{"compound": "AgCuO (100) surface", "space_group": "P4₃22", "system": "thickness t = 4.4 Å", "method": "GGA-PBEsol", "electron affinity [eV]": 5.10}
{"compound": "SnSi₂ (110) surface", "space_group": "I4₁/amd", "system": "thickness t = 7.0 Å", "method": "DFT-LDA", "density of states within about 0.2 eV of the Fermi level [states/eV per atom]": 0.414}
{"compound": "PtNiGe₂", "space_group": "Pmn2₁", "method": "GGA-PBE", "volume [Å³ per atom]": 15.4}
{"compound": "ordered In₀.₅Ga₀.₅N (11-20) surface", "space_group": "P3m1", "system": "thickness t = 5.0 Å", "method": "GGA-PBEsol", "mean distance to the nearest neighbour [Å]": 1.939, "distance between the film's outermost nuclei [Å]": 3.615, "shortest distance between two atoms [Å]": 1.846}
{"compound": "NaLiGaH₂", "space_group": "I4mm", "method": "PET-OMat-S (machine-learned potential)", "shear modulus (Hill average) [GPa]": 18.23, "Young's modulus (Hill average) [GPa]": 45.47, "elastic constant C11 [GPa]": 63.92, "elastic constant C12 [GPa]": 15.13, "elastic constant C13 [GPa]": 17.91, "elastic constant C33 [GPa]": 43.31}
{"compound": "GeSn3Si2N8", "space_group": "Pm", "method": "PET-OMat-S (machine-learned potential)", "bulk modulus [GPa]": 146}
{"compound": "K2WO4", "space_group": "P-1", "system": "Ta substituting for W, 1 in 4", "method": "GGA-PBEsol", "net spin moment of the cell [μB]": 1, "largest spin moment on one atom [μB]": 0.212}
{"compound": "In₃Ga₂P₃As₂ (11-20) surface", "space_group": "R3m", "system": "thickness t = 8.2 Å", "method": "PET-OMat-S (machine-learned potential)", "surface energy [J/m²]": 0.51}
{"compound": "ordered InSe₀.₇₅S₀.₂₅", "space_group": "P3m1", "system": "Cd substituting for In (site 1 of 4), 1-in-16 replacement", "method": "PBE+D3(BJ)", "lattice constant a [Å]": 4.024, "lattice constant c [Å]": 16.18, "mean distance from the doped site to its 4 nearest neighbours [Å]": 2.674, "change in volume per atom [%]": -0.509}
{"compound": "Ca8BiSb3O2", "space_group": "Amm2", "method": "r²SCAN", "hole mass (harmonic mean over directions) [m_e]": 0.282, "energy of mixing from Ca4Sb2O and Ca4Bi2O in the I4/mmm structure [meV/atom]": 0.373}
{"compound": "LaRhGe₃ (100) surface", "space_group": "I4mm", "system": "thickness t = 6.7 Å", "method": "r²SCAN", "work function [eV]": 3.97}
{"compound": "LiAg₃", "space_group": "Pm-3m", "method": "revTPSS", "density of states within about 0.4 eV of the Fermi level [states/eV per atom]": 0.296}
{"compound": "molybdenum mononitride", "space_group": "P6₃/mmc", "system": "W substituting for Mo (site 1 of 2), 6.25% W-doped", "method": "r2SCAN+SOC", "density of states within about 0.4 eV of the Fermi level [states/eV per atom]": 0.397}
{"compound": "NiCu", "space_group": "P-6m2", "system": "Pt substituting for Ni, 1 in 18", "method": "GGA-PBE", "remark": "doubtful", "density of states within about 0.4 eV of the Fermi level [states/eV per atom]": 0.954, "spin polarisation near the Fermi level [%]": -9.93}
{"compound": "orthorhombic germanium(II) selenide", "system": "two-dimensional crystal, thickness of 3 layers", "method": "GGA-PBE", "ionization potential [eV]": 4.52, "measured": "GeSe (orthorhombic (GeS-type, Pnma)): ionisation energy 5.47 eV (photoemission)"}
{"compound": "sodium iron arsenide (100) surface", "space_group": "P4/nmm", "system": "thickness t = 7.7 Å", "method": "GGA-PBEsol", "remark": "doubtful", "mean distance to the nearest neighbour [Å]": 2.457, "distance between the film's outermost nuclei [Å]": 6.819, "shortest distance between two atoms [Å]": 2.240}
{"compound": "Mg₂Cd₆Se₄TeS₃", "space_group": "Cm", "method": "MACE-MPA-0+D3(BJ) (machine-learned potential)", "bulk modulus [GPa]": 47}
{"compound": "TiTaC (11-20) surface", "space_group": "P3m1", "system": "thickness t = 7.6 Å", "method": "r²SCAN", "calculated band gap [eV]": 0.00}
{"compound": "Bi₄SSeTe₄", "space_group": "C2/m", "system": "two-dimensional crystal, thickness of 2 layers", "method": "PBE+D3(BJ)", "ionization potential [eV]": 5.09}
{"compound": "In3P2As", "space_group": "Imm2", "system": "Si substituting for As, 11.1% Si", "method": "r²SCAN", "remark": "doubtful", "net spin moment of the cell [μB]": 0.253, "largest spin moment on one atom [μB]": 0.036}
{"compound": "In₃GaAs₂Sb₂ (010) surface", "space_group": "Cm", "system": "thickness t = 11.0 Å", "method": "PET-MAD-S 1.6 (machine-learned potential)", "surface energy [J/m²]": 0.52}
{"compound": "2H-WSSe", "space_group": "P6₃mc", "system": "two-dimensional crystal, thickness of 2 layers", "method": "PBE+D3(BJ)", "mean electron effective mass [electron masses]": 0.61}
{"compound": "GeSnSiN₄", "space_group": "Cm", "method": "HSE", "calculated band gap [eV]": 2.37}
{"compound": "ordered Cd₀.₅Zn₀.₅Se", "space_group": "R3m", "method": "HSE06@PBE", "calculated widest gap near the Fermi level [eV]": 1.688, "calculated gap between filled and empty levels [eV]": 1.688, "measured": "Cd0.5Zn0.5Se (alloy, F-43m): band gap 2.1 eV (experimental value quoted from Adachi's 2009 compilation)"}
{"compound": "PdAuSn8", "system": "(010) film, about 12 Å thick (on the ordered crystal's own axes), with Ge for the outermost Sn", "method": "GGA-PBE", "work function [eV]": 4.33}
{"compound": "diantimony tritelluride", "space_group": "R-3m", "system": "two-dimensional crystal, thickness of 3 layers", "method": "HSE", "ionization potential [eV]": 4.73}
{"compound": "Ga₄PAs₂Sb (010) surface", "space_group": "Cm", "system": "thickness t = 6.2 Å", "method": "PET-OMAD-S (machine-learned potential)", "surface energy [J/m²]": 0.65}
{"compound": "hexagonal LaCl3", "space_group": "P63/m", "system": "neutral Cl vacancy, 24-atom cell", "method": "HSE06@PBE", "calculated widest gap near the Fermi level [eV]": 4.800, "calculated gap between filled and empty levels [eV]": 1.824, "net spin moment of the cell [μB]": 1, "largest spin moment on one atom [μB]": 0.098, "measured": "undoped LaCl3 (P63/m): optical gap 6.53 eV (10 K, luminescence excitation spectrum)"}
{"compound": "HfZrGe₂O₈", "space_group": "I-4", "system": "Bi substituting for Ge (site 2 of 2), 1-in-4 replacement", "method": "PET-OMat-S (machine-learned potential)", "substitution energy [eV]": 3.43}
{"compound": "scotlandite (lead sulphite)", "system": "(010) facet, thickness t = 10.6 Å", "method": "DFT-LDA", "ionization potential [eV]": 6.43}
{"compound": "rock-salt lead monotelluride (001) surface", "system": "thickness t = 16.4 Å", "method": "r²SCAN", "remark": "doubtful: it includes the strain energy of another functional's geometry", "surface energy [J/m²]": 0.23}
{"compound": "Al₃AsP₂", "space_group": "P3m1", "system": "neutral Al-on-P antisite (site 2 of 2), 24 atoms/cell", "method": "AM05", "calculated gap between filled and empty levels [eV]": 0.000}